Simulation summary

## molybdenum dinitride (MoN₂) (P6̄m2)
B1WC results
V/N: 9.2 Å³/atom

## ordered Ge₀.₂Si₀.₈C (Imm2)
DFT (LDA) results
V/N: 10.5 Å³/atom

## Ag₂InBS₄ (I4̄)
r2SCAN+D3(BJ) results
V/N: 19.9 Å³/atom

## MoPt2-type WPt₂, at a pressure of 4 GPa
LAK results
V/N: 15.3 Å³/atom

## RbHS (Cmcm), -1% biaxial strain in the (001) plane
SevenNet-l3i5 (machine-learned potential) results
V/N: 27.3 Å³/atom

## quicklime (CaO) (P6₃/mmc)
DFT-PBEsol results
V/N: 13.5 Å³/atom
observed: CaO (Fm-3m): volume 13.92 Å³/atom (300 K, diffraction)

## Rb₂LiIrBr₆ (P3̄m1), (112̄0) in-plane biaxial strain of +1.2%
DFT-HSE06 results
V/N: 32.3 Å³/atom

## ordered CaS₀.₅Te₀.₅ (R3m)
PET-OMat-S (machine-learned potential) results
V/N: 28.1 Å³/atom